Calculated properties

At the SCAN level, hexagonal PdCo2IrGe2 (space group P-6m2, #187) shows a net spin moment of 0.51 Bohr magnetons per atom. According to WC, trigonal InGaSb2 (space group P3m1, #156) (+2% equibiaxial strain in (0001), other strain components zero) has a lowest ω_opt(Γ) (< 0 if imaginary) of 33.91 cm-1. According to GGA-PBEsol, cubic IrCu (space group Pm-3m, #221) has an E_f of 0.32 eV/atom. According to GGA-PBE, Zr3NbTi4Si8 (space group Pmm2) (+1.6% biaxial strain in the (010) plane) has a cell parameter a of 3.799 angstrom, a b-axis lattice constant of 7.520 angstrom, a unit-cell edge length c of 9.154 angstrom, a D_calc of 4.971 g/cm3, a mean nearest-neighbour (NN) spacing of 2.645 angstrom and a smallest first-neighbour distance of titanium of 2.594 angstrom. At the GGA-PBEsol level, tetragonal Ta5B2Si (space group I4/mcm, #140) (at the lattice parameters of V5B2Si) shows an electronic density of states near the Fermi level (within about 0.4 eV) of 0.346 states/eV per atom. At the rev-vdW-DF2 level, tetragonal ZnGeO2 (space group P4mm, #99) (at 1 gigapascals) shows a volume of 14.4 Å^3/atom. According to GGA-PBEsol, orthorhombic Ca2Si (space group Pnma) (-1% uniaxial strain along [010]) has a cell parameter a of 7.493 angstrom, a b-axis lattice constant of 4.742 angstrom, a unit-cell edge length c of 8.972 angstrom, a D_calc of 2.255 g/cm3, a mean nearest-neighbour (NN) spacing of 3.002 angstrom and a smallest first-neighbour distance of calcium of 2.951 angstrom. In experiments on Ca2Si (Pnma), a = 7.691, b = 4.817, c = 9.048 Å (powder, diffraction, on the paper's own axes). In experiments on unstrained Ca2Si (Pnma), the density is 2.12 g/cm³ (X-ray). At the MACE-MPA-0 (machine-learned potential) level, orthorhombic LiSr2Ge3 (space group Pnnm, #58) (-1% [010] uniaxial strain) shows a volume of 25.3 Å^3/atom. At the GGA-PBEsol level, rhombohedral Rb4CdAsP (space group R3m, #160) shows a harmonic mean of the directional hole effective masses of 1.821 m₀, a Voigt–Reuss–Hill shear modulus of 6.98 GPa, a modulus of elasticity (Hill average) of 18.11 GPa, a second-order elastic constant C11 of 25.87 GPa and a second-order elastic constant C12 of 9.53 GPa. According to HSE06@PBE, monoclinic BeHgZn2Te4 (space group C2, #5) has a calculated bandgap of 1.82 eV. At the DFT-LDA level, monoclinic InAl3As4 (space group Pm, #6) (at 0.5 gigapascals) shows a conduction-band effective mass of 0.09 m₀. According to GGA-PBEsol, rhombohedral In5Cl9 (space group R-3c, #167) (-2.4% (0001) biaxial strain) has an E(ε) − E(0) of 4.436 meV atom⁻¹ and a mean biaxial stress (tension positive) of -1.087 GPa. At the r2SCAN meta-GGA level, TaNbO5 (space group Pmm2) (+1.12% shear strain between [100] and [001]) shows an E(ε) − E(0) of 0.327 meV atom⁻¹ and a τ of 0.670 GPa. At the GGA-PBEsol level, In4GaAlN6 (space group Cm) (-3.6% uniaxial strain along [100]) shows a conduction-band effective mass of 0.08 m₀. According to GGA-PBEsol, GeSiO4 (space group Cmmm) (remark: without LO-TO splitting) has a highest-frequency Γ mode without LO–TO splitting of 871 cm-1. According to DFT-LDA, trigonal Ga2NSb (space group P3m1, #156) has an electronic density of states near the Fermi level (within about 0.4 eV) of 0.322 states/eV per atom. According to r2SCAN meta-GGA, ZrSnGe4Si2O16 (space group Cm) (-2.4% uniaxial strain along [001]) has a conduction-band effective mass of 0.35 m₀. According to PET-OMat-S (machine-learned potential), cubic Ta3TiP4 (space group Pm-3m, #221) has a bulk modulus of 172 GPa. According to GGA-PBEsol, orthorhombic Ru2AsS (space group Pmm2, #25) (at 10 gigapascals) has an electronic density of states near the Fermi level (within about 0.2 eV) of 0.556 states/eV per atom and a mean Fermi speed of 3.688 10⁵ m/s. At the r2SCAN meta-GGA level, orthorhombic FeAs2 (space group Pnnm, #58) (remark: doubtful: it includes the strain energy of another functional's geometry) shows an E_f of -0.15 eV/atom. When it is measured, the formation enthalpy is -86 kJ/mol, or -0.2971 eV/atom (powder, high-temperature calorimetry by Stolyarova). At the GGA-PBE level, corundum-type Ga2O3 (-1% (0001) biaxial strain) shows a harmonic mean of the directional hole effective masses of 1.367 m₀, an E(ε) − E(0) of 2.958 meV atom⁻¹ and a mean biaxial stress (tension positive) of -4.425 GPa. According to PBE+U, Cs3Fe2F9 (space group P63/mmc) has a net spin moment of 0.71 Bohr magnetons per atom. According to r2SCAN meta-GGA, trigonal In2GaSb3 (space group P3m1, #156) (remark: doubtful) has an electronic density of states near the Fermi level (within about 0.2 eV) of 0.013 states/eV per atom. According to MACE-MPA-0 (machine-learned potential), rhombohedral Bi2RuFeO6 (space group R3, #146) (-0.8% [0001] uniaxial strain) has a volume of 12.9 Å^3/atom.